PBE+D4 predicts that Cd3ZnSeSTe2 [Cm] has a cell volume per atom of 29.2 Å3/atom. PET-OMat-S (machine-learned potential) gives monoclinic IrTe2 [C2/m] a cell volume per atom of 24.7 Å3/atom. In experiments on IrTe2 (C2), the volume is 23.77 Å³/atom (100 K, diffraction).